Computed values

formula  symmetry  system  experimental value  method  remark  highest phonon wavenumber at q = 0 (without LO–TO splitting) [cm⁻¹]
CO$_{2}$  P4$_{2}$/mnm  at 4 GPa  CO2 (alpha-CO2 (cubic), Pa-3): highest zone-centre phonon = 2344 cm⁻¹ (film, 65 K, infrared transmission spectroscopy)  HSE06+D3  without LO-TO splitting  2442
ScNi4Cu  F-43m  at 6 GPa  -  r2SCAN  without LO-TO splitting  421
CuAgSb$_{2}$S$_{4}$  I-42m  -  -  SevenNet-l3i5 (machine-learned potential)  without LO-TO splitting  263
MoPt2-type Pt$_{2}$W  -  +2% biaxial strain in the (001) plane  -  r2SCAN  without LO-TO splitting  190
Al$_{2}$Ga$_{3}$P$_{5}$  R3m  -  -  PBEsol  without LO-TO splitting  462
GeSi$_{3}$  P2/m  -1.5% biaxial strain in the (010) plane, other dimensions held  Si0.75Ge0.25 (diamond-type random alloy, Fd-3m): highest zone-centre phonon = 502 cm⁻¹ (film, 300 K, Raman scattering)  PBEsol  without LO-TO splitting  511
AlRh$_{2}$Li  Fm-3m  -  -  GAM  without LO-TO splitting  472
PbTe$_{3}$  P4/mmm  on the lattice of SnTe3  -  SevenNet-0 (machine-learned potential)  without LO-TO splitting  93
CaZn3O4  P-43m  -  -  rigid-ion Morse (force field)  without LO-TO splitting  646
CaMgGe  F-43m  -  -  PET-OMat-S (machine-learned potential)  without LO-TO splitting  214
AuMgRbS$_{2}$  Cmme  -  -  PET-OMAD-S (machine-learned potential)  without LO-TO splitting  369
AlGa$_{3}$N$_{3}$As  Pm  -1.2% biaxial strain in the (001) plane  -  r2SCAN  without LO-TO splitting  650
TaRhPdAg  Pmmm  -  -  PBEsol  without LO-TO splitting  226
InAu2Sb  Pmmm  -  -  LDA  without LO-TO splitting  161
SnPb$_{2}$Mg$_{2}$S$_{5}$  R3m  at 3 GPa  -  r2SCAN  without LO-TO splitting  339
AlLaF$_{6}$  Fm-3m  -  -  AM05  without LO-TO splitting  613